DFT results

| Formula | Symmetry | System | Method | Remark | Result | measured |
|---|---|---|---|---|---|---|
| InBN2 | P-4m2 | -0.5% biaxial strain in the (110) plane | DFT-PBEsol | - | calculated band gap 0.79 eV | - |
| MoTaN | P3m1, trigonal | - | PET-OMat-S (machine-learned potential) | - | shear modulus (Hill average) 77.68 GPa; Young's modulus (Hill average) 210.9 GPa; elastic constant C11 350.9 GPa; elastic constant C12 157.3 GPa; elastic constant C13 204.3 GPa; elastic constant C33 412.7 GPa | - |
| TaSiC2 | P-4m2 | - | DFT (r2SCAN) | without LO-TO splitting | highest zone-center phonon 726 cm-1 | - |
| fluorite-type SrCl2 | Fm-3m | at 1.5 GPa | PET-OMAD-S (machine-learned potential) | - | volume 26.5 Å³/atom | SrCl2 (Fm-3m) at ambient pressure: volume 28.23 Å³/atom (diffraction) |
| Al2RhIr | P4/mmm, tetragonal | 1 + 1 superlattice | RPBE | - | elastic Debye temperature 411.4 K | - |
| AlB2-type MgB2 | P6/mmm, hexagonal | at 5 GPa | WC | without LO-TO splitting | highest zone-center phonon 692 cm-1 | - |
| ZnO | F-43m, cubic | +2% biaxial strain in the (001) plane | Tersoff (force field) | - | energy relative to the unstrained cell 3.554 meV/atom; mean in-plane stress, positive in tension 2.098 GPa | - |
| InGaN2 | R-3m, rhombohedral | - | DFT-PBE | doubtful | hole mass (harmonic mean over directions) 0.616 m_e | - |
| Ga2AlP2Sb | I-4m2 | - | PET-OMAD-S (machine-learned potential) | without LO-TO splitting | highest zone-center phonon 408 cm-1 | - |
| rock-salt PbSe | - | at 6 GPa | DFT-PBEsol | - | shear modulus (Hill average) 35.62 GPa; Young's modulus (Hill average) 93.01 GPa; elastic constant C11 206.3 GPa; elastic constant C12 16.45 GPa; elastic constant C44 15.84 GPa; Poisson's ratio (Hill average) 0.306 | PbSe (Fm-3m) at ambient pressure: shear modulus 25.3 GPa (300 K, ultrasonic pulse-echo), Young's modulus 64.3 GPa (polycrystal, PECS sintered, resonant ultrasound spectroscopy), Poisson's ratio 0.29 (300 K, ultrasonic pulse-echo); PbSe (cubic, Fm-3m) at ambient pressure: C44 15.53 GPa (single crystal, 298 K); PbSe (rock salt, Fm-3m) at ambient pressure: C11 123.7 GPa (298 K), C12 19.3 GPa (298 K) |
| TaRu3 | Pm-3m | - | PET-OMAD-S (machine-learned potential) | - | longitudinal speed of sound in a polycrystal 5.690 km/s; transverse speed of sound in a polycrystal 2.969 km/s; elastic Debye temperature 407.6 K | - |
| AlKGe | P4/nmm, tetragonal | - | DFT-PBEsol | - | volume 25.0 Å³/atom | - |
| kotulskite (PdTe) | P63/mmc | +0.75% biaxial strain in the (0001) plane | DFT-PBEsol | - | volume 21.2 Å³/atom | unstrained PdTe (P63/mmc): volume 21.17 Å³/atom (diffraction) |
| D03 AlCu3 | - | +2.4% biaxial strain in the (001) plane, other dimensions held | PET-OMat-S (machine-learned potential) | without LO-TO splitting | highest zone-center phonon 259 cm-1 | - |
| tetragonal TiH2 | - | - | PET-MAD-S 1.6 (machine-learned potential) | doubtful: it relaxed to a cell whose proportions differ from the given one's by over 8% | volume 7.2 Å³/atom | volume 7.25 Å³/atom (diffraction) |
| KZnSb | P-6m2 | - | DFT-PBEsol | - | density 4.058 g/cm³; mean distance to the nearest neighbour 2.964 Å; lattice constant a 4.488 Å; lattice constant c 5.306 Å; mean distance from the Sb site to its 3 nearest neighbours 2.591 Å | - |
| AgLi | R-3m, rhombohedral | - | PET-OMAD-S (machine-learned potential) | - | Poisson's ratio (Hill average) 0.363; longitudinal speed of sound in a polycrystal 3.254 km/s; transverse speed of sound in a polycrystal 1.510 km/s; elastic Debye temperature 205.3 K | - |
| VCsBr3 | P63/mmc, hexagonal | - | LDA+U | - | magnetic moment 0.60 μB/atom | - |
| AlB2-type LuB2 | - | - | MS2 | - | density of states within about 0.4 eV of the Fermi level 0.260 states/eV per atom | - |
| Au2Cs | P6/mmm, hexagonal | - | DFT-PBEsol | - | resistivity times mean free path, ρλ (along c) 216.9 10⁻¹⁶ Ω m² | - |
| Au | I4/mmm, tetragonal | - | DFT-PBE | - | density of states within about 0.2 eV of the Fermi level 0.291 states/eV per atom; mean Fermi velocity 13.33 10⁵ m/s; Drude plasma energy (mean over directions) 8.737 eV; Drude plasma energy (in the basal plane) 8.748 eV; Drude plasma energy (along c) 8.715 eV; resistivity times mean free path, ρλ (mean over directions) 8.718 10⁻¹⁶ Ω m² | Au (Fm-3m): plasma energy 8.6 eV (Drude model), plasma energy 9 eV; Au (phase not stated): plasma energy 9.03 eV (Drude parameter) |
| Al5WTaTi | P4/mmm, tetragonal | - | PET-OMAD-S (machine-learned potential) | - | volume 15.7 Å³/atom | - |
| fluorite-type CoSi2 | Fm-3m, cubic | +1.5% uniaxial strain along [001], other dimensions held | DFT (r2SCAN) | - | lowest optical phonon at the zone centre (negative if imaginary) 319.1 cm⁻¹; resistivity from phonons at 300 K (in the basal plane) 9.557 μΩ cm; resistivity from phonons at 300 K (along c) 9.222 μΩ cm; electron-phonon coupling constant λ 0.397; electrons' mean free path at 300 K 10.60 nm | unstrained CoSi2 (Fm-3m): resistivity 15 μΩ cm (single crystal, 298 K, high residual resistivity from defects) |
| hcp Ru | P63/mmc | - | DFT-PBEsol | - | density 12.61 g/cm³; mean distance to the nearest neighbour 2.632 Å; lattice constant a 2.689 Å; lattice constant c 4.250 Å; mean distance from the Ru site to its 12 nearest neighbours 2.661 Å | density 12.41 g/cm³ (hcp, 298 K, uncertain), a = 2.71, c = 4.28 Å (hcp, 298 K) |